Simulation summary

compound  space group  case  theory  remark  result  experiment
BeZn4Se4Te  R3m  -  HSE06  -  calculated electronic band gap 2.26 eV  -
LaMnSb2  P4/nmm  -  LAK  -  magnetic moment 0.00 Bohr magnetons per atom  -
monoclinic Ga2S3  Cc  +3.6% biaxial strain in the (001) plane  r2SCAN  -  calculated electronic band gap 2.27 eV  unstrained Ga2S3 (Cc): band gap = 2.8 eV
Ge2Hg2STe3  P4/mmm  -  PBEsol  -  volume per atom 25.2 Å³ per atom  -
Al3Ga5PSb7  Pmm2  -  r2SCAN+rVV10  doubtful: it includes the strain energy of another functional's geometry  formation enthalpy -0.23 eV atom⁻¹  -
In4LiY5  P4/mmm  at 2 GPa  rMS-RPBEl  -  D(E) averaged from about 0.2 eV below to about 0.2 eV above EF 0.671 states/eV per atom  -
Be3S4Te2Zn3  P3m1  -  r2SCANh  -  calculated direct gap Eg,dir 2.425 eV  -
Ag2AsCuSe4  Aem2  -  PET-MAD-S 1.6 (machine-learned potential)  -  polycrystalline transverse sound velocity 1.349 km s⁻¹; θD from the mean sound velocity 156.8 K  -
SrAuGe2  Cmcm  -1% biaxial strain in the (001) plane  PBEsol  -  D(E) averaged from about 0.2 eV below to about 0.2 eV above EF 0.379 states/eV per atom; strain energy 0.856 meV per atom; half-trace of the in-plane stress tensor (compression negative) -0.627 GPa  -
SSe7V4  P3m1  no spin  MS-PBEl  -  D(E) averaged from about 0.4 eV below to about 0.4 eV above EF 0.625 states/eV per atom  -
MgGa2SnN4  Pmm2  -  r2SCAN0  -  volume per atom 11.8 Å³ per atom  -
LaTlS2  R-3m  on the lattice of ErTlS2  HISS  -  calculated electronic band gap 2.24 eV  -
FeNi  R-3m  -  r2SCAN  -  formation enthalpy 0.00 eV atom⁻¹  -
Sn3Ta2Ti3Zr  Amm2  on the lattice of Hf2ZrTi3Sn3  HISS  -  D(E) averaged from about 0.2 eV below to about 0.2 eV above EF 0.343 states/eV per atom  -
Y3ScIn4O12  Pm  -  rev-vdW-DF2  doubtful: it includes the strain energy of another functional's geometry  formation enthalpy -2.71 eV atom⁻¹  -
Al5Ni4Ta  P4/mmm  +0.5% biaxial strain in the (001) plane  r2SCAN  -  strain perpendicular to the (001) plane -0.599 %  -
Ni5Pt7  Pmm2  +1% biaxial strain in the (010) plane  PBEsol  -  volume per atom 13.4 Å³ per atom  -
Ta8W  I4/mmm  -  EAM (force field)  -  C44 90.00 GPa; Poisson's ratio (Voigt–Reuss–Hill average) 0.337; speed of sound (longitudinal, polycrystalline) 4.202 km s⁻¹; polycrystalline transverse sound velocity 2.082 km s⁻¹; θD from the mean sound velocity 266.9 K  -
U2RuGa8  P4/mmm  +1.6% uniaxial strain along [001]  r2SCAN  not the ground state; doubtful  volume per atom 18.8 Å³ per atom  unstrained U2RuGa8 (P4/mmm): volume = 18.53 Å³/atom (diffraction)
LuNiPb  P63mc  at 8 GPa  r2SCAN  -  D(E) averaged from about 0.2 eV below to about 0.2 eV above EF 0.601 states/eV per atom  -
Ge2O6PbSr  Fm-3m  +0.75% uniaxial strain along [111]  vdW-DF3-opt2  -  strain energy 0.615 meV per atom; tension-positive uniaxial stress 2.492 GPa  -
Cd2Pb3Te5  R-3m  -  PBEsol  -  volume per atom 30.6 Å³ per atom  -
Hf2N5Ti3  I4/mmm  -  vdW-DF  -  D(E) averaged from about 0.2 eV below to about 0.2 eV above EF 0.399 states/eV per atom  -
Co2Pt3  Cmmm  -  r2SCAN  -  D(E) averaged from about 0.2 eV below to about 0.2 eV above EF 0.616 states/eV per atom; degree of spin polarisation around EF -53.21 %; shear modulus (VRH average) 91.18 GPa; Young's modulus (Voigt–Reuss–Hill average) 242.7 GPa; largest local magnetic moment (spin contribution) 2.219 μ_B; Poisson's ratio (Voigt–Reuss–Hill average) 0.331  -
Ga3N2Sb  R3  -  r2SCAN  -  formation enthalpy -0.08 eV atom⁻¹  -
B20 AlPt  P213  -  PBEsol  -  bulk elastic modulus 203 GPa  -
AlFe  Pnma  -  r2SCAN  doubtful  volume per atom 12.8 Å³ per atom  AlFe (Pm-3m): volume = 12.32 Å³/atom (diffraction)
CaIrO3-type Ga2O3  Cmcm  -  SevenNet-0 (machine-learned potential)  -  volume per atom 9.6 Å³ per atom  Ga2O3 (C2/m): volume = 10.44 Å³/atom (273 K, diffraction)
LaLuO3  P3m1  -  r2SCAN  -  volume per atom 14.6 Å³ per atom  -
InB5P3As3  Cm  -  r2SCAN  -  D(E) averaged from about 0.4 eV below to about 0.4 eV above EF 0.110 states/eV per atom  -
AgNiTi4  P4/mmm  -1% biaxial strain in the (110) plane  PBEsol  -  D(E) averaged from about 0.2 eV below to about 0.2 eV above EF 0.663 states/eV per atom; strain energy 1.561 meV per atom; half-trace of the in-plane stress tensor (compression negative) -1.736 GPa  -
GaIn5P4Sb2  Pmm2  +0.8% biaxial strain in the (010) plane  r2SCAN  -  maximum distance from P to its first-shell neighbors 2.596 Å; strain perpendicular to the (010) plane -0.505 %  -